Relaxed structures from a DFT study of In on Zr's site in ZrO2 (P42/nmc)

They can include metastable forms and reference structures, such as a clean host or a free molecule. Learned potentials proposed many of the starting structures, and made any amorphous part.

A periodic cell (InO40Zr19, charge +1), relaxed in r2SCAN with forces of up to 0.42 eV/Å left:
60
Lattice="3.6008 7.2017 -5.2272 3.6008 7.2017 5.2272 7.2017 -3.6008 -5.2272" pbc="T T T"
O 9.877 2.611 -8.091
O 8.105 4.51 -7.628
Zr 6.277 4.542 -6.556
Zr 9.814 4.571 -6.471
O 6.328 2.708 -5.564
O 9.849 2.743 -5.524
O 6.091 6.387 -5.482
O 9.905 6.38 -5.475
O 13.747 9.957 -5.501
O 8.095 1.024 -5.053
O 4.519 4.362 -5.054
O 8.049 8.143 -5.059
O 8.065 4.614 -5.039
O 11.788 8.144 -5.02
Zr 4.51 2.572 -3.983
Zr 8.087 2.817 -3.975
Zr 8.127 -0.61 -3.886
Zr 4.493 6.002 -3.884
Zr 11.729 6.314 -3.948
Zr 8.078 6.405 -3.916
Zr 8.11 9.902 -3.922
Zr 11.713 9.903 -3.927
O 4.517 8.096 -3.794
O 2.725 2.647 -2.897
O 6.295 2.694 -2.93
O 9.879 2.739 -2.92
O 6.306 6.194 -2.872
O 9.869 6.25 -2.896
O 9.914 9.936 -2.916
O 6.336 10.06 -2.883
O 6.318 -0.883 -2.84
O 8.135 8.112 -2.454
O 4.547 0.908 -2.428
O 8.11 0.953 -2.398
O 4.477 4.45 -2.391
O 8.06 4.465 -2.414
O 11.679 8.031 -2.416
O 8.131 11.79 -2.398
O 4.514 8.082 -2.31
Zr 2.782 0.913 -1.405
Zr 9.833 4.471 -1.415
Zr 6.319 0.939 -1.338
Zr 2.649 4.509 -1.31
Zr 6.278 4.512 -1.328
In 6.399 8.048 -1.274
Zr 9.925 8.052 -1.328
Zr 6.347 11.673 -1.31
O 2.451 2.626 -0.275
O 6.294 2.716 -0.281
O 10.149 6.199 -0.271
O 6.272 6.234 -0.203
O 6.298 9.865 -0.244
O 4.372 4.472 0.216
O 8.172 4.47 0.189
O 8.252 7.988 0.211
O 4.395 8.105 0.272
Zr 8.132 6.219 1.306
Zr 4.507 6.29 1.29
O 6.349 6.329 2.348
O 4.512 8.081 2.975

A periodic cell (InO96Zr47, charge +1), relaxed in r2SCAN:
144
Lattice="0 -7.2017 10.4544 7.2017 -10.8025 0 7.2017 10.8025 0" pbc="T T T"
O 8.1 -6.134 0.205
O 8.104 -2.678 0.222
O 4.428 0.885 0.206
O 8.107 0.884 0.247
O 11.784 0.882 0.24
O 8.104 7.899 0.216
O 4.62 -6.38 0.263
O 4.394 -2.655 0.253
O 11.823 -2.657 0.281
O 4.393 4.422 0.259
O 8.108 4.445 0.255
Zr 8.108 -7.809 1.345
Zr 4.502 -4.508 1.267
Zr 11.705 -4.526 1.279
Zr 8.111 -4.398 1.33
Zr 4.494 -0.891 1.315
Zr 8.103 -0.9 1.31
Zr 11.713 -0.902 1.335
Zr 4.501 2.657 1.326
Zr 8.105 2.661 1.319
Zr 11.714 2.672 1.329
Zr 8.105 6.169 1.348
O 8.138 -9.919 1.413
Zr 0.907 -1.226 1.353
O 9.921 -7.964 2.34
O 2.698 -4.543 2.333
O 6.313 -4.514 2.32
O 9.899 -4.498 2.333
O 2.721 -1.065 2.347
O 6.293 -0.932 2.325
O 9.907 -0.914 2.338
O 6.3 2.694 2.339
O 9.907 2.672 2.339
O 6.312 6.28 2.34
O 6.297 -8.09 2.383
O 13.501 -0.945 2.393
O 4.527 0.887 2.814
O 8.121 -9.921 2.884
O 4.486 -6.302 2.864
O 8.091 -6.284 2.865
O 0.891 -2.752 2.877
O 4.525 -2.778 2.874
O 8.108 -2.698 2.858
O 11.694 -2.74 2.878
O 8.091 0.878 2.864
O 11.68 0.878 2.871
O 4.532 4.537 2.878
O 8.107 4.469 2.911
Zr 2.718 -6.299 3.945
Zr 6.27 -6.316 3.913
Zr 9.937 -6.348 3.919
Zr 2.738 -2.693 3.928
Zr 6.303 -2.716 3.91
Zr 9.908 -2.726 3.926
Zr 13.475 -2.726 3.932
Zr 6.289 0.89 3.929
Zr 9.868 0.888 3.929
Zr 6.296 4.492 3.941
Zr 6.199 -9.932 3.983
In 2.787 0.872 3.968
O 6.305 -4.513 4.946
O 6.346 -0.922 4.938
O 6.25 -11.742 4.975
O 6.248 -8.106 4.96
O 9.913 -8.108 5.007
O 2.702 -4.502 4.965
O 9.903 -4.528 4.952
O 13.495 -4.521 4.975
O 2.704 -0.94 5.021
O 9.909 -0.913 4.952
O 6.328 2.692 4.958
O 9.917 2.685 4.957
O 8.005 -9.927 5.429
O 4.524 -9.925 5.479
O 4.495 -6.301 5.465
O 8.087 -6.329 5.474
O 11.704 -6.323 5.474
O 0.876 -2.72 5.491
O 4.524 -2.703 5.477
O 8.123 -2.723 5.483
O 11.682 -2.725 5.487
O 4.602 0.877 5.522
O 8.123 0.896 5.49
O 8.117 4.494 5.588
Zr 8.116 -11.717 6.512
Zr 4.521 -8.108 6.514
Zr 8.117 -8.137 6.492
Zr 11.685 -8.123 6.525
Zr 4.519 -4.501 6.509
Zr 8.107 -4.525 6.503
Zr 11.687 -4.522 6.514
Zr 8.1 -0.919 6.518
Zr 11.707 -0.932 6.546
Zr 0.9 -4.487 6.571
Zr 4.495 -0.917 6.552
Zr 8.099 2.672 6.567
O 6.311 -11.737 7.572
O 9.895 -11.74 7.595
O 2.726 -8.082 7.573
O 6.32 -8.138 7.557
O 9.888 -8.135 7.581
O 2.734 -4.546 7.577
O 6.316 -4.499 7.556
O 9.892 -4.499 7.563
O 13.473 -4.543 7.584
O 6.313 -0.894 7.571
O 9.894 -0.894 7.569
O 6.278 2.719 7.586
O 4.561 -6.325 8.045
O 8.105 -13.563 8.096
O 4.495 -9.91 8.089
O 8.109 -9.937 8.07
O 8.107 -6.315 8.089
O 11.649 -6.318 8.068
O 4.499 -2.72 8.095
O 8.103 -2.701 8.102
O 11.707 -2.71 8.097
O 4.501 0.889 8.119
O 8.101 0.925 8.099
O 0.898 -6.313 8.3
Zr 6.3 -9.896 9.104
Zr 9.9 -9.897 9.128
Zr 2.797 -6.319 9.077
Zr 6.33 -6.319 9.129
Zr 9.875 -6.32 9.145
Zr 13.409 -6.318 9.095
Zr 6.298 -2.741 9.121
Zr 9.905 -2.741 9.12
Zr 6.305 -13.509 9.152
Zr 2.701 -9.928 9.151
Zr 2.701 -2.711 9.159
Zr 6.305 0.875 9.159
O 6.531 -15.374 10.2
O 6.209 -11.662 10.159
O 9.994 -11.666 10.18
O 2.463 -8.059 10.187
O 6.283 -8.104 10.174
O 9.933 -8.105 10.194
O 2.455 -4.579 10.184
O 6.282 -4.534 10.181
O 9.935 -4.53 10.185
O 6.213 -0.973 10.171
O 10.001 -0.971 10.165
O 6.538 2.74 10.203

A periodic cell (InO40Zr19, charge +1), relaxed in r2SCAN with forces of up to 0.35 eV/Å left:
60
Lattice="3.6008 7.2017 -5.2272 3.6008 7.2017 5.2272 7.2017 -3.6008 -5.2272" pbc="T T T"
O 9.908 2.712 -8.122
O 8.108 4.494 -7.599
Zr 6.273 4.547 -6.498
Zr 9.936 4.516 -6.547
O 6.014 2.639 -5.495
O 9.85 2.729 -5.495
O 9.846 6.282 -5.474
O 6.264 6.401 -5.463
O 13.501 9.921 -5.521
O 8.027 0.943 -5.009
O 7.945 4.491 -4.978
O 4.52 4.666 -5.019
O 11.712 8.032 -5.014
O 8.092 8.136 -5.008
Zr 8.106 -0.799 -3.864
Zr 8.111 2.727 -3.9
Zr 4.497 3.018 -3.867
Zr 11.747 6.239 -3.904
Zr 8.08 6.338 -3.916
Zr 4.498 6.462 -3.934
Zr 11.725 9.812 -3.943
Zr 8.116 9.918 -3.911
O 4.466 0.923 -3.764
O 9.91 2.716 -2.892
O 6.276 6.254 -2.886
O 9.934 6.33 -2.888
O 9.935 9.904 -2.886
O 6.289 9.993 -2.871
O 6.297 -0.871 -2.838
O 2.69 2.732 -2.788
O 6.316 2.773 -2.842
O 8.116 0.936 -2.367
O 4.49 4.533 -2.357
O 8.116 4.557 -2.383
O 4.475 8.134 -2.43
O 11.736 8.13 -2.4
O 8.109 11.682 -2.374
O 4.485 0.925 -2.281
O 8.107 8.12 -2.348
Zr 9.954 8.136 -1.409
Zr 2.699 4.54 -1.282
Zr 6.331 4.539 -1.296
Zr 9.857 4.558 -1.31
In 6.264 8.116 -1.337
Zr 6.355 11.687 -1.308
Zr 6.396 0.891 -1.244
Zr 2.58 0.988 -1.241
O 6.304 2.692 -0.255
O 9.611 6.419 -0.269
O 2.692 2.766 -0.202
O 6.475 6.349 -0.181
O 6.472 9.892 -0.172
O 0.816 1.042 0.2
O 8.106 4.385 0.198
O 4.543 4.55 0.239
O 4.47 8.095 0.241
Zr 4.534 6.315 1.322
Zr 8.074 6.029 1.36
O 6.281 6.258 2.434
O 4.482 8.121 2.851

A periodic cell (InO40Zr19, charge +1), relaxed in HSE06:
60
Lattice="3.6008 7.2017 -5.2272 3.6008 7.2017 5.2272 7.2017 -3.6008 -5.2272" pbc="T T T"
O 9.874 2.605 -8.104
O 8.108 4.513 -7.612
Zr 6.279 4.542 -6.555
Zr 9.815 4.579 -6.457
O 6.33 2.712 -5.581
O 9.837 2.745 -5.537
O 6.086 6.386 -5.5
O 9.904 6.391 -5.482
O 13.748 9.958 -5.512
O 8.092 1.027 -5.042
O 4.507 4.355 -5.047
O 8.073 4.619 -5.027
O 8.04 8.146 -5.04
O 11.797 8.143 -5.009
Zr 4.512 2.566 -3.981
Zr 8.089 2.822 -3.977
Zr 8.126 -0.606 -3.888
Zr 4.49 5.993 -3.889
Zr 11.723 6.316 -3.945
Zr 8.082 6.408 -3.914
Zr 8.114 9.912 -3.927
Zr 11.714 9.901 -3.928
O 4.533 8.094 -3.748
O 2.722 2.638 -2.917
O 6.294 2.694 -2.948
O 9.881 2.739 -2.932
O 6.311 6.158 -2.898
O 9.869 6.258 -2.898
O 9.914 9.934 -2.932
O 6.344 10.097 -2.911
O 6.316 -0.885 -2.844
O 4.546 0.913 -2.414
O 8.106 0.942 -2.388
O 4.469 4.458 -2.383
O 8.065 4.451 -2.402
O 11.678 8.034 -2.404
O 8.132 8.108 -2.44
O 8.139 11.79 -2.387
O 4.52 8.086 -2.317
Zr 2.783 0.916 -1.407
Zr 9.831 4.465 -1.416
Zr 6.318 0.942 -1.346
Zr 2.645 4.517 -1.309
Zr 6.277 4.513 -1.341
In 6.404 8.042 -1.265
Zr 9.926 8.047 -1.322
Zr 6.347 11.664 -1.316
O 2.445 2.63 -0.294
O 6.293 2.714 -0.301
O 10.152 6.192 -0.278
O 6.295 9.858 -0.262
O 6.267 6.234 -0.22
O 4.374 4.478 0.223
O 8.168 4.472 0.205
O 8.273 7.984 0.232
O 4.365 8.107 0.307
Zr 8.14 6.216 1.314
Zr 4.505 6.291 1.297
O 6.351 6.333 2.331
O 4.511 8.078 2.997

A periodic cell (InO40Zr19, charge +1), relaxed in DD-RSH-CAM:
60
Lattice="3.6008 7.2017 -5.2272 3.6008 7.2017 5.2272 7.2017 -3.6008 -5.2272" pbc="T T T"
O 9.87 2.597 -8.118
O 8.108 4.521 -7.597
Zr 6.277 4.543 -6.554
Zr 9.811 4.583 -6.454
O 6.331 2.711 -5.597
O 9.834 2.748 -5.55
O 6.089 6.384 -5.509
O 9.902 6.393 -5.493
O 13.747 9.952 -5.525
O 8.093 1.028 -5.028
O 4.511 4.353 -5.033
O 8.078 4.62 -5.016
O 8.036 8.148 -5.027
O 11.793 8.14 -4.997
Zr 4.511 2.563 -3.982
Zr 8.092 2.825 -3.978
Zr 8.128 -0.606 -3.885
Zr 4.489 5.992 -3.886
Zr 11.724 6.315 -3.944
Zr 8.086 6.411 -3.912
Zr 8.115 9.914 -3.928
Zr 11.714 9.899 -3.93
O 4.528 8.093 -3.736
O 6.295 2.692 -2.964
O 6.314 -0.877 -2.855
O 2.722 2.633 -2.928
O 9.882 2.745 -2.946
O 6.314 6.153 -2.907
O 9.871 6.253 -2.91
O 9.915 9.94 -2.95
O 6.347 10.098 -2.919
O 4.546 0.919 -2.404
O 8.109 0.931 -2.378
O 8.066 4.445 -2.39
O 4.468 4.469 -2.373
O 11.676 8.033 -2.39
O 8.137 8.102 -2.43
O 8.139 11.79 -2.374
O 4.517 8.085 -2.316
Zr 2.782 0.918 -1.407
Zr 6.319 0.942 -1.352
Zr 9.833 4.462 -1.416
Zr 2.641 4.522 -1.308
Zr 6.278 4.515 -1.346
In 6.404 8.04 -1.264
Zr 9.926 8.045 -1.318
Zr 6.35 11.658 -1.315
O 2.445 2.634 -0.304
O 6.291 2.715 -0.32
O 10.15 6.195 -0.289
O 6.297 9.86 -0.27
O 6.267 6.229 -0.229
O 4.37 4.481 0.236
O 8.174 4.47 0.221
O 8.267 7.985 0.24
O 4.367 8.107 0.319
Zr 8.139 6.215 1.315
Zr 4.507 6.292 1.299
O 6.351 6.336 2.321
O 4.511 8.075 3.012
